{"compound": "bcc elemental iron", "space_group": "Im-3m", "system": "(001) biaxial strain, ε = +1%", "method": "EAM (force field)", "energy relative to the unstrained cell [meV/atom]": 1.557, "mean in-plane stress, positive in tension [GPa]": 2.137}
{"compound": "InN6Sc2Y3", "space_group": "Pm", "system": "under +1.8% shear between [100] and [010]", "method": "DFT-PBE", "mean electron mass [electron masses]": 0.25}
{"compound": "CoCuOSe", "space_group": "R3m", "system": "cell parameters taken from PdCoOSe", "method": "vdW-DF-C09", "density of states within about 0.2 eV of the Fermi level [states/eV per atom]": 0.322}
{"compound": "Bi2FeO6Ru", "space_group": "P4/mmm", "system": "external pressure of 8 GPa", "method": "PBE+U", "net moment [μB per atom]": 0.61}
{"compound": "P2PbSi", "space_group": "R3m", "system": "(0001) biaxial strain, ε = +0.8%", "method": "PBE+D3", "computed smallest direct gap [eV]": 0.803}
{"compound": "GaO4YZn", "space_group": "R3m", "method": "DFT (r2SCAN)", "mean electron mass [electron masses]": 0.37}
{"compound": "I2Li4Se2Sr", "space_group": "P4/mmm", "method": "DFT-PBEsol", "hole mass (harmonic mean over directions) [m_e]": 0.658, "shear modulus (Hill average) [GPa]": 10.72, "Young's modulus (Hill average) [GPa]": 28.04, "elastic constant C11 [GPa]": 43.22, "elastic constant C12 [GPa]": 19.97}
{"compound": "B2 CoFe", "space_group": "Pm-3m", "method": "DFT (LDA)", "elastic Debye temperature [K]": 509.8}
{"compound": "silver fluoborate (AgBF4)", "space_group": "Cmcm", "method": "DFT-PBEsol", "bulk modulus [GPa]": 32}
{"compound": "MgZnO2", "space_group": "P3m1", "method": "DFT (LDA)", "energy relative to the Cmmm (form 1) structure [meV/atom]": -34.29}
{"compound": "lutetium disilicate (Lu2Si2O7)", "space_group": "C2/m", "system": "cell parameters taken from Sc2Si2O7", "method": "rev-vdW-DF2", "mean electron mass [electron masses]": 0.49}
{"compound": "ordered Hf0.2Ti0.8N", "space_group": "Immm", "system": "external pressure of 8 GPa", "method": "PBE+SOC", "density of states within about 0.2 eV of the Fermi level [states/eV per atom]": 0.401}
{"compound": "iron dichloride (FeCl2)", "system": "2D form", "method": "DFT-PBEsol", "energy of formation [eV per atom]": -0.74}
{"compound": "PtCuAl4", "space_group": "P4/mmm", "system": "at 2 GPa", "method": "DFT (LDA)", "density of states within about 0.2 eV of the Fermi level [states/eV per atom]": 0.358}
{"compound": "ordered MgS0.8Se0.2", "space_group": "R3m", "method": "DFT-PBEsol", "volume [Å³ per atom]": 23.2}
{"compound": "Al2BaHfO6", "space_group": "P4/mmm", "system": "external pressure of 10 GPa", "method": "DFT-PBEsol", "change in volume [%]": -4.384}
{"compound": "CuGaO8W2", "space_group": "C2/c", "method": "DFT-PBEsol", "computed smallest direct gap [eV]": 0.857}
{"compound": "CoGa5Ti", "space_group": "P4/mmm", "method": "CHGNet 0.3.0 (machine-learned potential)", "volume [Å³ per atom]": 15.5}
{"compound": "ordered In0.5Al1.5O3", "space_group": "R-3", "system": "cell parameters taken from GaAl3O6", "method": "DFT-PBEsol", "static permittivity": 9.2}
{"compound": "infinite-layer FeO2Sr", "space_group": "P4/mmm", "system": "ferromagnetic order", "method": "DFT-PBE", "density of states within about 0.4 eV of the Fermi level [states/eV per atom]": 0.479, "spin polarisation near the Fermi level [%]": -67.35, "largest spin moment on one atom [μB]": 2.958, "lab value": "FeO2Sr (P4/mmm): ordered moment 3.6 μB (for Fe, at 10 K, by neutron diffraction, on a powder)"}
{"compound": "ordered GaSe0.5S0.5", "space_group": "P3m1", "method": "DFT (r2SCAN)", "remark": "doubtful: it includes the strain energy of another functional's geometry", "energy of formation [eV per atom]": -0.72}
{"compound": "Co3Pd2RuSi3", "space_group": "Amm2", "system": "under +0.75% shear between [001] and [100]", "method": "DFT-PBEsol", "mean distance to the nearest neighbour [Å]": 2.307, "shortest distance from Ru to its first shell of neighbours [Å]": 2.381, "longest distance from Ru to its first shell of neighbours [Å]": 3.050}
{"compound": "Ge7Si", "space_group": "Amm2", "system": "+2.25% shear strain between [001] and [100]", "method": "DFT (r2SCAN)", "remark": "without LO-TO splitting", "top optical phonon [cm⁻¹]": 399}
{"compound": "Sn2PbSi2", "space_group": "R3m", "method": "SevenNet-0 (machine-learned potential)", "remark": "without LO-TO splitting", "top optical phonon [cm⁻¹]": 316}
{"compound": "AgCu2Ni", "space_group": "R3m", "method": "EAM (force field)", "lowest optical phonon at the zone centre (negative if imaginary) [cm⁻¹]": 53.59}
{"compound": "marcasite-type As2Os", "method": "PET-MAD-S 1.6 (machine-learned potential)", "shear modulus (Hill average) [GPa]": 134.1, "Young's modulus (Hill average) [GPa]": 315.3}
{"compound": "LaN3Sc2", "space_group": "P-3m1", "method": "PET-OMat-S (machine-learned potential)", "volume [Å³ per atom]": 13.7}
{"compound": "Fe16Ho6Pd7", "space_group": "Fm-3m", "method": "DFT-PBE", "energy of formation [eV per atom]": -0.15}
{"compound": "rhombohedral Sb", "space_group": "R-3m", "system": "at 6 GPa", "method": "DFT-PBEsol", "remark": "doubtful", "density of states within about 0.2 eV of the Fermi level [states/eV per atom]": 0.220}
{"compound": "CaO6SrTi2", "space_group": "P4/mmm", "method": "rigid-ion Morse (force field)", "volume [Å³ per atom]": 11.7}
{"compound": "In3GaO6", "space_group": "R3", "system": "+2% biaxial strain in the (0001) plane", "method": "DFT-PBE", "lattice constant a [Å]": 5.564, "lattice constant c [Å]": 14.19, "density [g/cm³]": 6.679, "mean distance to the nearest neighbour [Å]": 2.098, "shortest distance from In to its first shell of neighbours [Å]": 2.154, "longest distance from In to its first shell of neighbours [Å]": 2.330}
{"compound": "CoAgGa", "space_group": "P3m1", "system": "no spin", "method": "DFT-PBE", "density of states within about 0.4 eV of the Fermi level [states/eV per atom]": 0.986, "energy relative to the ferromagnetic start [meV per Co atom]": 77.75}